Computed values

Formula & Symmetry & Case & Theory & Remark & Result & experiment \\
\hline
Ba4SSe3 & R-3m & - & DFT-r2SCAN & - & calculated lowest direct bandgap 2.588 eV & - \\
SrMg2PbTe4 & #10 & - & WC & doubtful & directionally averaged hole effective mass (harmonic mean) 0.348 m₀ & - \\
Y7Ni2TeSe & Imm2 & +1% uniaxial strain along [001] & DFT-PBEsol & - & volume 24.6 Å^3/atom & - \\
Pt2Si3 & P63/mmc & -0.5% uniaxial strain along [11-20] & DFT-PBEsol & - & density of states N(E) averaged over approximately E_F ± 0.2 eV 0.289 states/eV per atom; E_strain 0.085 meV/atom; σ (uniaxial, tension positive) -0.390 GPa & - \\
CoIn2S4 & #82 & - & DFT-r2SCAN & doubtful & effective mass of electrons 1.13 m₀ & - \\
MoCoSi & #129 & - & PET-OMat-S (machine-learned potential) & - & G_H 117.3 GPa; aggregate Young's modulus Y (VRH) 301.3 GPa; total energy with respect to the Pnma structure 72.28 meV/atom; Poisson's ratio (Voigt–Reuss–Hill average) 0.284; aggregate compressional wave velocity V_P 6.998 km/s; transverse sound velocity v_t of the polycrystalline aggregate 3.844 km/s & - \\
Pb3HfTi2O9 & #6 & - & MACE-MPA-0 (machine-learned potential) & - & lowest zone-centre optic mode frequency (negative when imaginary) 36.40 cm^-1 & - \\
Ti2MnRh2CuGa2 & P-4m2 & - & PET-OMat-S (machine-learned potential) & - & G_H 71.31 GPa; aggregate Young's modulus Y (VRH) 187.8 GPa; C11 280.7 GPa; C12 96.30 GPa; C13 140.3 GPa; C33 220.7 GPa & - \\
Mo2Co & #140 & - & DFT-PBEsol & without LO-TO splitting & highest Γ-point phonon frequency 334 cm^-1 & - \\
PtAsS & #198 & - & DFT-r2SCAN & - & density of states N(E) averaged over approximately E_F ± 0.4 eV 0.455 states/eV per atom & - \\
YTaO4 & P-4m2 & at 5 GPa & GW (G0W0@LDA) & - & calculated band-gap energy 3.94 eV & YTaO4 (phase not stated) at ambient pressure: optical gap = 5.1 eV (absorbance spectrum) \\
ordered Mg0.25Cd0.5Zn0.25Te & #160 & R3m site ordering, fraction of unlike pairs = 30% & DFT-r2SCAN & - & effective mass of electrons 0.12 m₀ & - \\
Au3Ag4In2 & #12 & - & DFT-PBEsol & - & Debye temperature (elastic) 185.4 K & - \\
Zr3Pt2NiGe3 & #156 & -1% isotropic strain within the (11-20) plane & r²SCAN-L & - & calculated band-gap energy 0.86 eV & - \\
L10 NiFe & - & under +2.25% shear between [001] and [100] & DFT-r2SCAN & - & net magnetic moment μ 1.76 μ_B/atom & unstrained Fe0.5Ni0.5 (alloy, Fm-3m): saturation moment per atom = 1.65 μB (magnetisation) \\
rock-salt gallium(III) phosphide & - & - & GAM & - & C44 27.31 GPa; Poisson's ratio (Voigt–Reuss–Hill average) 0.309; aggregate compressional wave velocity V_P 4.831 km/s; transverse sound velocity v_t of the polycrystalline aggregate 2.541 km/s; Debye temperature (elastic) 328.5 K & GaP (F-43m): longitudinal speed of sound = 6.33 km/s, transverse speed of sound = 3.75 km/s; GaP (cubic, F-43m): Debye temperature = 445 K (300 K); GaP (zincblende, F-43m): Poisson's ratio = 0.307 \\
GaB5N3Sb3 & #8 & - & PET-OMAD-S (machine-learned potential) & - & volume 15.4 Å^3/atom & - \\
CrVO4 & C2/m & on the lattice of NiVO4 & DFT-r2SCAN & - & net magnetic moment μ 0.50 μ_B/atom & - \\
Rb2NaFeBr6 & Immm & spins up-up-down & DFT-r2SCAN & - & net magnetic moment μ 0.17 μ_B/atom & - \\
HfNb2WC3 & R3m & at 1.5 GPa & SOGGA11 & - & volume 12.5 Å^3/atom & - \\
ordered InAs0.375Sb0.625 & #21 & -0.8% [100] uniaxial strain & DFT-r2SCAN & - & volume 25.7 Å^3/atom & - \\
Pb4SnSe2Te3 & R-3m & +2.25% biaxial strain in the (0001) plane & TASK & - & calculated lowest direct bandgap 1.205 eV & - \\
CsPdC2N2Br & #139 & at 4 gigapascals & DFT-HSE06 & - & calculated band-gap energy 2.29 eV & - \\
Pd3AgCu2Au2 & R3m & on the lattice of Ni3AgCu2Au2 & DFT-HSE06 & - & density of states N(E) averaged over approximately E_F ± 0.2 eV 0.238 states/eV per atom & - \\